We ran PBEsol on Ta₃Nb₄VN₈ (Cm) and found that its density of states within about 0.4 eV of the Fermi level is 0.124 states/eV per atom.
When Cd₃HgZnTe₅ (R3m) is calculated with Stillinger-Weber (force field) (remark: without LO-TO splitting), the highest zone-center phonon frequency is 261 cm-1.
When InAlAsSb (P3m1) is calculated with PBEsol, the volume is 28.5 Å³/atom.
When Ba2OI2 (Ibam) is calculated with SevenNet-l3i5+D3(BJ) (machine-learned potential), the bulk modulus is 25 GPa.
We ran PW91 on the (010) surface of GaAl2P3 (Imm2) (17.4 Å film) and found that its ionization energy is 5.59 eV.
We ran SevenNet-0 (machine-learned potential) on Nb₂OSi (C2) (remark: doubtful: it relaxed to a cell whose proportions differ from the given one's by over 8%) and found that its volume is 14.4 Å³/atom.
When the (110) surface plane of Ga₂PAs (Pmc2₁) (3.4 Å film) is calculated with HSE06@PBE, the theoretical smallest direct gap is 2.841 eV. In the lab, GaP0.5As0.5 (alloy, F-43m) shows a smallest direct gap of 2.04 eV (polycrystal, 1e+17 carriers per cm³, 300 K, electroreflectance).
We ran r²SCAN+D3(BJ)-ATM on P_S (next to 3 Zr) in ZrMoS₄ (P-6m2) (under -1.6% of biaxial strain in the (0001) plane, 1 in 16) and found that its substitution energy is 2.78 eV.
When a sheet of HfZrPtS6 is calculated with PW91 (remark: doubtful: the cell and its end members may not have kept one structure), the energy of mixing from HfPt2S6 and HfZr2S6 as such sheets is 36.57 meV/atom.
When Co_Li in LiNbO₃ (C2/m) (1 in 6) is calculated with PBEsol, the lattice constant a is 4.988 Å, the lattice constant b is 9.606 Å, the lattice constant c is 4.962 Å, the mean distance from the doped site to its 4 nearest neighbours is 2.124 Å and the change in volume per atom is -3.560 %.
We ran PBE on the (10-10) surface of Hf2CO (R-3m) (4.7 Å film) and found that its density of states within about 0.2 eV of the Fermi level is 0.431 states/eV per atom.
When Hf₂TiNiSi₄ (Pm) is calculated with LDA (remark: doubtful: it includes the strain energy of another functional's geometry), the formation energy is -0.60 eV/atom.
We ran PBE+D3(BJ) on NaSbSeTe (Pmn2₁) and found that its formation energy is -0.55 eV/atom.
When the (110) surface plane of WMoN (I4₁md) (6.0 Å film) is calculated with PBE, the surface energy is 2.82 J/m2.
When the (101) surface of LiMgN (P42/mmc) (11.5 Å film) is calculated with PBEsol+D3(BJ), the theoretical smallest direct gap is 1.282 eV. As measured, bulk LiMgN (alloy, Fm-3m) has a band gap of 3.2 eV (photoacoustic spectroscopy).
We ran LDA on Hf2ZrTiNb2N6 (C2) and found that its density of states within about 0.4 eV of the Fermi level is 0.358 states/eV per atom.
We ran r²SCAN on the (110) surface of YSc2N3 (I4/mmm) (9.3 Å film) and found that its surface energy is 1.10 J/m2.
When the (110) surface plane of ZrTiSi₄ (F222) (4.2 Å film) is calculated with PBEsol, the density of states within about 0.2 eV of the Fermi level is 0.437 states/eV per atom.
We ran PBE on a (0001)-oriented film of Pt₂Rh (about 14 Å thick ({111} on the underlying cubic axes), with Au for the outermost Pt) and found that its density of states within about 0.2 eV of the Fermi level is 1.592 states/eV per atom.
When Ni_Pd in FePd (R-3m) (25% Ni) is calculated with PBEsol, the lattice constant a is 2.626 Å, the lattice constant c is 12.82 Å, the mean distance from the doped site to its 12 nearest neighbours is 2.623 Å and the change in volume per atom is -4.290 %.
We ran PBE on a neutral Te vacancy (10-fold site) in BaTiTe2H2 (Pmm2) (under +0.75% of biaxial strain in the (100) plane (on the ordered crystal's own axes), 24-atom cell) and found that its mean outward shift of the defect site's first shell of neighbours is -0.148 Å and its largest shift of a host atom is 0.706 Å.
When N_O (next to 3 Rh) in RhIrO₄ (Pmn2₁) (12.5% N) is calculated with PBE, the density of states within about 0.4 eV of the Fermi level is 0.438 states/eV per atom.
We ran PBEsol on the (101) surface plane of W₂B (I4/mcm) (7.2 Å film) and found that its mean distance to the nearest neighbour is 2.285 Å, its distance between the film's outermost nuclei is 5.569 Å and its shortest distance between two atoms is 2.151 Å.
When a neutral W vacancy in NbWSe3Te (P3m1) (24-atom cell) is calculated with r²SCAN+D3(BJ)-ATM (remark: doubtful), the density of states within about 0.4 eV of the Fermi level is 0.785 states/eV per atom.
We ran PET-MAD-S 1.6+D3(BJ) (machine-learned potential) on MoSSe (P-3m1) and found that its volume is 19.2 Å³/atom.
We ran PBEsol on the (11-20) surface plane of CdGeP₂ (R3m) (8.0 Å film) and found that its electron affinity is 4.69 eV. As measured, CdGeP2 (chalcopyrite, I-42d) has an electron affinity of 3.98 eV.
When In₄GaSb₅ (Imm2) is calculated with LDA, the formation energy is -0.11 eV/atom.
When YScTa₂O₈ (P1) is calculated with MACE-MPA-0 (machine-learned potential), the shear modulus (Hill average) is 76.28 GPa, the Young's modulus (Hill average) is 199.6 GPa, the highest zone-centre vibration of the computed cell is 778.6 cm⁻¹, the energy of mixing from YTaO4 and ScTaO4 in the P21 structure is 7.038 meV/atom, the Poisson's ratio (Hill average) is 0.308 and the longitudinal speed of sound in a polycrystal is 6.136 km/s.
When Na₅SrCaP₃ (I-4m2) is calculated with PBEsol, the theoretical band gap is 0.62 eV.
We ran LDA on the (010) surface plane of BaSrCuO₃ (Imm2) (4.0 Å film) and found that its surface energy is 0.94 J/m2.
When the (11-20) surface of 9R-ZnS (R3m) (5.8 Å film) is calculated with r²SCAN, the theoretical band gap is 3.14 eV. In the lab, bulk ZnS (phase not stated) shows a band gap of 3.7 eV (0 K).
When V₂AsP (Amm2) is calculated with LAK (remark: doubtful: it includes the strain energy of another functional's geometry), the energy of mixing from VP and VAs in the P63/mmc structure is 7.765 meV/atom.